DFT results

Q: What does DFT-r2SCAN give for MnIrPt4Al2 (#166)?
A: The calculated band gap E_g is 0.00 eV.

In the lab, SnS2 (P-3m1) shows a band gap of 2.1 eV (n-type).
Q: What does DFT-PBEsol give for 2H-SnS2?
A: The calculated band gap E_g is 1.14 eV.

When Cu2ZnSnSe4 (I-4) is measured, the band gap is 0.93 eV (tetragonal (kesterite or stannite), 300 K, spectroscopic ellipsometry).
Q: What does PBEsol+D3(BJ) give for kesterite Cu2ZnSnSe4?
A: The calculated band gap E_g is 0.00 eV.

Q: What does LDA (VWN) give for Na2CaOF2 (#123)?
A: The calculated band gap E_g is 2.02 eV.

Q: What does DFT-PBE give for TlBiSe2 (R-3m) (at 1.5 GPa) (remark: doubtful: the gap is so narrow that the bands may be crossed or inverted)?
A: The calculated band gap E_g is 0.05 eV.

Experiment gives BaS (rock salt, Fm-3m) at ambient pressure a band gap of 3.8 eV (indirect).
Q: What does PBEsol0 give for rock-salt BaS (Fm-3m) (at 0.5 GPa)?
A: The calculated band gap E_g is 3.87 eV.

Q: What does DFT-PBE give for KInTe2 (#140) (+3% (110) biaxial strain)?
A: The calculated band gap E_g is 1.01 eV.

Q: What does DFT-PBE give for PbBi2SnO6 (#123) (external pressure of 1.5 GPa)?
A: The calculated band gap E_g is 0.00 eV.

Experiment gives unstrained InAs (F-43m) a band gap of 0.35 eV (300 K).
Q: What does SCAN give for InAs (#123) (constrained to the InSb lattice)?
A: The calculated band gap E_g is 0.00 eV.

Task: estimate the HSE06@PBE result for SbBr3 (#148).
Answer: calculated band gap E_g 3.01 eV

Task: estimate the DFT-r2SCAN result for CoPd3Cu2Sn6 (#164) (constrained to the CoAu3Cu2Sn6 lattice).
Answer: calculated band gap E_g 0.00 eV

Q: What does DFT (LDA) give for BaSr2Sn3O6 (#5) (-2.4% (001) biaxial strain) (remark: doubtful: the gap is so narrow that the bands may be crossed or inverted)?
A: The calculated band gap E_g is 0.09 eV.

Task: estimate the HSE06@PBE result for Ga2Al2P3As (Amm2) (+1.8% shear strain between [001] and [010]).
Answer: calculated band gap E_g 1.99 eV

Task: estimate the HSE06@PBE result for AsTaF8 (Cmmm) (on the lattice of SbTaF8).
Answer: calculated band gap E_g 3.99 eV

Q: What does r2SCAN+D3(BJ) give for PbZn2N2 (#10)?
A: The calculated band gap E_g is 0.00 eV.

Task: estimate the HSE06@PBE result for HfZrSe4 (#164) (+0.75% (0001) biaxial strain).
Answer: calculated band gap E_g 0.95 eV

Q: What does DFT-HSE06 give for Mg3Zn2O5 (#166)?
A: The calculated band gap E_g is 4.00 eV.

Task: estimate the HSE06@PBE result for Sn3GeSi2N8 (Pm).
Answer: calculated band gap E_g 2.54 eV

Q: What does DFT-PBE give for TaNbAsP (#7)?
A: The calculated band gap E_g is 0.00 eV.

As measured, LaBiFe2O6 (orthorhombic perovskite, Pnma) has a band gap of 2.17 eV (ceramic, UV-Vis-NIR diffuse reflectance).
Q: What does RPBE give for LaBiFe2O6 (#146)?
A: The calculated band gap E_g is 1.03 eV.

Experimentally, unstrained GaSb (sphalerite, F-43m) has a band gap of 0.72 eV (at Γ).
Task: estimate the GW (G₀W₀@PBE) result for cubic GaSb (-1.6% uniaxial strain parallel to [001]).
Answer: calculated band gap E_g 0.92 eV

Task: estimate the DFT (LDA) result for Ti4WC2N3 (#160).
Answer: calculated band gap E_g 0.00 eV

Q: What does DFT-HSE06 give for In3GaSbP3 (#160) ((0001)-plane biaxial strain: -1.5%, cell clamped out of plane)?
A: The calculated band gap E_g is 0.88 eV.

Q: What does DFT-PBEsol give for Co4HfZrSi4 (#12) (+5.4% shear deformation between [001] and [010])?
A: The calculated band gap E_g is 0.00 eV.